monoclinic Sn2Hf5Se12 (C2/m) by r2SCAN+rVV10 -> ΔE_f -1.29 eV/atom
trigonal Mg2PbCl6 (P-31m) by r2SCAN+rVV10 -> ΔE_f -1.91 eV/atom
rhombohedral Ga2IrLi4 (R-3m) by DFT (r2SCAN) -> net magnetic moment μ 0.00 Bohr magnetons per atom
rhombohedral Tm2O3 (R-3c) by DFT (r2SCAN) -> mass density 9.35 g/cc, decomposition energy ΔE_d (compound minus competing phases) 48 meV per atom; vs measured: Tm2O3 (cubic, Ia-3): density 8.77 g/cm³
trigonal PtCs2F6 (P-3m1) by r2SCAN+rVV10 -> ΔE_f -2.44 eV/atom
orthorhombic TiRaS3 (Cmc2_1) by hybrid DFT (HSE06) -> computed minimum direct band gap 0.81 eV
BaPb2F6 (P-3m1) by DFT (r2SCAN) -> rigidity modulus 24 GPa, elastic modulus 65 GPa
KTh2Te6 (Amm2) by r2SCAN+rVV10 -> mass density 6.57 g/cc, decomposition energy ΔE_d (compound minus competing phases) -33 meV per atom, energy of cohesion 4.49 eV/atom, electronic density of states at the Fermi level N(E_F) 0.09 per eV per atom
cubic AlFeCs2O4 (F-43m) by r2SCAN+U -> maximum local magnetic moment 3.78 μB, volume magnetization μ_0M 0.00 T, FM stabilisation energy against the most favourable competing order -11 meV per magnetic atom
rhombohedral FeMn2NiO6 (R3), transition: Curie by r2SCAN linear response -> Weiss temperature from linear-response exchange parameters -609 K, magnon bandwidth from linear-response theory 130 meV
tetragonal AgLi4I5 (I-4) by HSEsol -> cell volume per atom 32.1 A^3/atom
monoclinic MnCoSe2 (Cm) by r2SCAN+rVV10 -> net magnetic moment μ 0.00 Bohr magnetons per atom
monoclinic ScCaO2Cl (C2/m) by hybrid DFT (HSE06) -> net magnetic moment μ 0.00 Bohr magnetons per atom
K2HgBr4 (Fd-3m) by r2SCAN+rVV10 -> rigidity modulus 3 GPa, elastic modulus 10 GPa
hexagonal ThBaCl6 (P-6) by hybrid DFT (HSE06) -> computed minimum direct band gap 5.42 eV
orthorhombic FeSbO4 (Cmmm), transition: Néel by r2SCAN+U fit to orders -> paramagnetic Curie temperature θ_p by total-energy mapping of magnetic orders -152 K
orthorhombic BiOF (Ccc2) by hybrid DFT (HSE06) -> computed minimum direct band gap 5.04 eV, mass density 4.33 g/cc, decomposition energy ΔE_d (compound minus competing phases) 130 meV per atom; vs measured: BiOF (P4/nmm): band gap 3.4 eV; BiOF (zavaritskite, P4/nmm): density 9.21 g/cm³ (calculated from X-ray cell)
tetragonal AgNaI2 (I4_1/amd) by a fit to the RPA's screening (on r2SCAN's bands) -> range-separation parameter of the model dielectric function 1.18 Å⁻¹
LaCu13 (Fm-3c) by r2SCAN+rVV10 -> cell volume per atom 13.3 A^3/atom
Co6Ga2Se7S2 (Cm) by DFT (r2SCAN) -> net magnetic moment μ 0.00 Bohr magnetons per atom
monoclinic FeBaO3 (C2/m) by DFT (r2SCAN) (remark: the magnetic order is undecided) -> maximum local magnetic moment 3.68 μB, volume magnetization μ_0M 0.00 T; vs measured: FeBaO3 (cubic perovskite, Pm-3m): saturation moment per atom 0.7 μB (powder, in a saturating field, magnetisation)
Heusler GaCu2Sc (Fm-3m) by DFT-PBE -> cell volume per atom 14.9 A^3/atom; vs measured: volume 14.59 Å³/atom (diffraction)
LaTh2H6 (I4/mmm) by r2SCAN+rVV10 -> incompressibility 87 GPa
rhombohedral VCsF3 (R-3m) by r2SCAN+U -> maximum local magnetic moment 2.26 μB, volume magnetization μ_0M 0.00 T, FM stabilisation energy against the most favourable competing order -76 meV per magnetic atom